DFT results

Crystal	Symmetry	Case	Theory	Remark	Result	measured
TiV2Mo	F-43m	-	PET-OMat-S (machine-learned potential)	-	volume 15 Å³ per atom	-
HfVAl₂	P4/mmm	-	PBEsol	-	volume 16 Å³ per atom	-
ZrNb2CN2	I4mm	-	r²SCAN+SOC	doubtful: it includes the strain energy of another functional's geometry	formation energy -1.3 eV per atom	-
CsClF₆	R3̄	ε_biax = -0.8% in the (0001) plane	r2SCAN	-	lattice constant a 7.716 Å; lattice constant c 7.904 Å; density 3.451 g/cm³; mean distance to the nearest neighbour 1.959 Å; shortest distance from Cl to its first shell of neighbours 1.796 Å; longest distance from Cl to its first shell of neighbours 1.796 Å	-
ordered Ba₀.₂₅Ca₀.₇₅Se	P4/mmm	under an applied pressure of 6 GPa	r2SCAN	without LO-TO splitting	highest zone-center phonon frequency 265 cm⁻¹	-
In₂TeS₄	C2/m	-	r²SCAN+D3(BJ)-ATM+SOC	-	calculated band gap 1.1 eV	-
ZrPt2Se3Te3	P3m1	-	rev-vdW-DF2	-	volume 25 Å³ per atom	-
Ga₅AlP₃As₃	P3m1	-	PET-MAD-S 1.6 (machine-learned potential)	-	volume 22 Å³ per atom	-
HfTa₂N	P4/nmm	-	PBEsol	-	volume 15 Å³ per atom	-
GaAl3N3As	Pm	-	PBEsol	without LO-TO splitting	highest zone-center phonon frequency 684 cm⁻¹	-
MoSiGe	P3₂12	ε_biax = +1.5% in the (0001) plane	r2SCAN	doubtful: the gap is so narrow that the bands may be crossed or inverted	calculated smallest direct gap 0.441 eV	-
Ni3Sn-type Ti₃In	-	-	r2SCAN	-	lattice constant a 5.900 Å; lattice constant c 4.771 Å; density 5.967 g/cm³; mean distance to the nearest neighbour 2.928 Å; mean distance from In to its 12 nearest neighbours 2.944 Å	a = 5.89 Å (D0_19 (Ni3Sn type), 298 K, X-ray diffraction)
Mg₂CdZnO₄	R3m	+1% uniaxial deformation along [0001]	r2SCAN	-	energy relative to the unstrained cell 0.837 meV/atom; uniaxial stress, positive in tension 2.756 GPa	-
La₇In	Fm3̄m	-	PBEsol	-	formation energy -0.1 eV per atom	-
Cu₂CdSiS₂Te₂	C2	+1% uniaxial deformation along [001]	HSE06	without LO-TO splitting	highest zone-center phonon frequency 484 cm⁻¹	-
MgScPtRh	F-43m	-	r²SCAN+rVV10	-	mean Fermi velocity 4.166 10⁵ m/s	-
Mn₅Fe₃N₂	I4/mmm	-	PBEsol	doubtful	bulk modulus 245 GPa	-
ordered CdSe₀.₁₂₅Te₀.₈₇₅	P4̄m2	-	Stillinger-Weber (force field)	-	elastic constant C44 24.66 GPa; Poisson's ratio (Hill average) 0.294; longitudinal speed of sound in a polycrystal 3.499 km/s; transverse speed of sound in a polycrystal 1.890 km/s; elastic Debye temperature 195.6 K	-
Sr₂InO₃F	P4/nmm	-	HISS	-	elastic constant C13 70.77 GPa; elastic constant C33 169.0 GPa; elastic constant C44 21.53 GPa; Poisson's ratio (Hill average) 0.357; longitudinal speed of sound in a polycrystal 5.278 km/s; transverse speed of sound in a polycrystal 2.490 km/s	-
LaCuSi	P6₃/mmc	-4.5% uniaxial deformation along [112̄0]	LDA	-	density of states within about 0.2 eV of the Fermi level 0.780 states/eV per atom	-
PtFe₂	Fm3̄m	-	PBEsol	-	density of states within about 0.2 eV of the Fermi level 1.249 states/eV per atom; mean Fermi velocity 2.601 10⁵ m/s; spin polarisation near the Fermi level -67.52 %; largest spin moment on one atom 2.999 μB	-
CsYCdI6	P312	-	HSE06	-	volume 51 Å³ per atom	-
α-quartz SiO2	P3121	-	PBEsol	-	lattice constant a 4.958 Å; lattice constant c 5.452 Å; density 2.579 g/cm³; mean distance to the nearest neighbour 1.621 Å; shortest distance from Si to another atom 1.621 Å	a = 4.9, c = 5.39 Å (quartz), density = 2.65 g/cm³ (α-quartz (low quartz))
FeIr₃	P4/mmm	ε_biax = +3.6% in the (110) plane	HSE06	-	calculated band gap 0.0 eV	-
Na₅Al₂	R3̄m	-	HSE06	-	calculated band gap 0.0 eV	-
FeB-type MnB	Pnma	+2% biaxial strain in the (100) plane	TM	-	net magnetic moment 1.0 μB per atom	unstrained MnB (Pnma): saturation moment per atom = 0.96 μB (extrapolated to 0 K)
MgIn₂GeN₄	I4̄2m	ε_biax = -0.5% in the (100) plane	LDA	-	energy relative to the unstrained cell 0.438 meV/atom; mean in-plane stress, positive in tension -0.940 GPa	-
PtRh₄Ti₅	P4/mmm	-	PET-OMat-S (machine-learned potential)	-	volume 15 Å³ per atom	-
Ba₄N₂BrI	R3̄m	-	PBEsol	-	lowest optical phonon at the zone centre (negative if imaginary) 27.40 cm⁻¹	-
NaCdAs	F-43m	-	PBEsol	-	volume 23 Å³ per atom	NaCdAs (Pnma): volume = 22.71 Å³/atom (diffraction)
ScW₂B₆	P6/mmm	-	PBEsol	-	formation energy -0.5 eV per atom	-
SrZn₂Ag₃	P6/mmm	-	HSE06	doubtful: it includes the strain energy of another functional's geometry	formation energy -0.2 eV per atom	-